crystal, symmetry, case, method, remark, atomic volume [Å^3/atom], measured
ordered Ga0.25Al0.75Sb0.25As0.75, "P3m1, #156", -, GFN1-xTB (tight binding), -, 23.2, -
Pb3SnSeTe2S, "Pmm2, #25", -, DFT-HSE06, -, 30.8, -
β-divanadium pentoxide, -, -, MACE-MPA-0+D3(BJ) (machine-learned potential), -, 11.7, "V2O5 (Pmmn): volume 12.80 Å³/atom (292 K, diffraction)"
HfZr3CN2, Imm2, -, DFT-r2SCAN, -, 14.0, -
Pb3SSe2, "C2/c, #15", -, DFT-PBEsol, -, 27.4, -
hafnium titanium chromium nitride HfTi2Cr2N5, "R3m, #160", -, DFT-PBEsol, -, 9.4, -
Mn-Fe-Pt-Ni compound MnFe8Pt2Ni, "Pmm2, #25", -, DFT-HSE06, doubtful, 13.4, -
ordered Cd0.4Mg0.6S0.6Se0.4, "Imm2, #44", -, DFT-PBEsol, -, 24.7, -
Mg-Pt compound MgPt8, "I4/mmm, #139", -, EAM (force field), -, 15.3, -
BaCaAsBr, R-3m, -, LAK, -, 35.8, -
lead tin zinc telluride PbSnZn2Te4, "P3m1, #156", -, PET-MAD-S 1.6 (machine-learned potential), -, 36.0, -
vanadium aluminum boride V4AlB5, "Amm2, #38", -, PET-OMAD-S (machine-learned potential), -, 9.3, -
magnesium gallium tin nitride MgGa2SnN4, "Pmm2, #25", -, DFT-HSE06, -, 12.6, -
Co3Pd, P-6m2, spins ferromagnetic, MS0, -, 12.1, -
C10H10O4S2, "P-1, #2", -, r2SCAN+D3(BJ), -, 9.7, "volume 10.29 Å³/atom (296 K, diffraction)"
zinc gallium selenide Zn3Ga2Se6, "R3, #146", ε_biax = +2% in the (10-10) plane, PET-MAD-S 1.6 (machine-learned potential), -, 24.6, -